Computed values

Formula & Space group & Case & Theory & Result & measured \\
\hline
β-quartz GeO2 & P6222 & at 12 GPa & optB88-vdW & V/N 14 Å³/atom & GeO2 (P42/mnm) at ambient pressure: volume = 9.26 Å³/atom (diffraction) \\
cuprostibite (Cu₂Sb) & - & - & PBE+rVV10L & electronic density of states near the Fermi level (within about 0.2 eV) 0.315 states/eV per atom & - \\